Task: estimate the r2SCAN+U result for orthorhombic FeVF6 in #74.
Answer: volumetric mass density 2.63 g/cc and E_hull (compound itself excluded from the hull) 26 meV per atom

Q: What does DFT (r2SCAN) give for orthorhombic Li3EuMoN4 in #23?
A: The average volume per atom is 12.0 Å³/atom.

Q: What does r2SCAN+rVV10 give for monoclinic (C4H4N2)(C2Br4) in #14?
A: The average volume per atom is 15.6 Å³/atom.

Task: estimate the hybrid DFT (HSE06) result for hexagonal KTe in #194.
Answer: E_form -0.96 eV per atom

Q: What does DFT (r2SCAN) give for tetragonal Y4MgNi2Bi in #140?
A: The net magnetization is 0.14 Bohr magnetons per atom.

Task: estimate the r2SCAN+U result for MgMo2O4 in Fd-3m.
Answer: average volume per atom 12.1 Å³/atom

Q: What does r2SCAN+rVV10 give for trigonal RbTl2IBr2 in #164?
A: The E_form is -1.20 eV per atom.

Q: What does DFT (r2SCAN) give for triclinic CsNa3Th2F12 in #2?
A: The E_form is -3.83 eV per atom.

Q: What does DFT (r2SCAN) give for hexagonal CaRu3B2 in #191?
A: The average volume per atom is 13.2 Å³/atom.

Experiment gives TeO2 (P41212) a formation enthalpy of -77.69 kcal/mol (298 K).
Task: estimate the r2SCAN+rVV10 result for monoclinic TeO2 in #14.
Answer: E_form -1.10 eV per atom

Q: What does r2SCAN+rVV10 give for trigonal CsSc2AsS2 in #164?
A: The calculated electronic band gap is 0.44 eV.

Measurements on FeF3 (R-3c) find an ordered moment of 4.45 μB (rhombohedral, for Fe, neutron diffraction) and a saturation magnetisation of 0.004 T (300 K).
Q: What does r2SCAN+U give for rhombohedral FeF3 in #167?
A: The largest atomic magnetic moment is 4.08 μ_B, the μ_0M_s is 0.00 T and the energetic preference for ferromagnetism over the lowest-lying alternative ordering is -134.6 meV per magnetic atom.

Task: estimate the hybrid DFT (HSE06) result for Cs2CdTe2 in Ibam.
Answer: calculated electronic band gap 2.74 eV

Q: What does r2SCAN+rVV10 give for Sr2YS3 in Immm?
A: The E_form is -2.38 eV per atom.

Task: estimate the DFT (r2SCAN) result for monoclinic NiMnO(AsO4) in #15.
Answer: net magnetization 0.25 Bohr magnetons per atom

Q: What does hybrid DFT (HSE06) give for PbWO4 in Cmc21?
A: The net magnetization is 0.00 Bohr magnetons per atom.

Q: What does r2SCAN+U give for trigonal VReBr3Cl3 in #143?
A: The largest atomic magnetic moment is 2.44 μ_B, the μ_0M_s is 0.00 T and the energetic preference for ferromagnetism over the lowest-lying alternative ordering is -25 meV per magnetic atom.

In experiments on Sr2InSbO6 (P21/c), the optical gap is 4.0 eV (roughly, leaving aside a weak absorption at lower energies, at room temperature, by diffuse reflectance, on a powder).
Task: estimate the hybrid DFT (HSE06) result for monoclinic Sr2InSbO6 in #14.
Answer: calculated minimum direct band gap 3.61 eV

Q: What does DFT-PBE give for tetragonal K4NaMn6Sb6 in #139?
A: The volumetric mass density is 4.37 g/cc, the E_hull (compound itself excluded from the hull) is 73 meV per atom, the cohesive energy per atom is 2.78 eV per atom and the density of states at the Fermi level is 0.10 per eV per atom.

Q: What does r2SCAN+rVV10 give for Ba3P14 in P-1?
A: The volumetric mass density is 3.19 g/cc and the cohesive energy per atom is 3.87 eV per atom.

Q: What does DFT (r2SCAN) give for orthorhombic W3FeB3 in #63?
A: The E_form is -0.37 eV per atom.

Task: estimate the DFT (r2SCAN) result for orthorhombic Rb2Al2H3 in #51.
Answer: volumetric mass density 2.11 g/cc, E_hull (compound itself excluded from the hull) 80 meV per atom, cohesive energy per atom 2.38 eV per atom and density of states at the Fermi level 0.05 per eV per atom

Q: What does r2SCAN+U give for monoclinic CoMnO3(OH) in #4?
A: The largest atomic magnetic moment is 2.53 μ_B, the μ_0M_s is 0.00 T and the energetic preference for ferromagnetism over the lowest-lying alternative ordering is -7 meV per magnetic atom.

Q: What does DFT (r2SCAN) give for monoclinic EuAlF5 in #15?
A: The E_form is -3.94 eV per atom.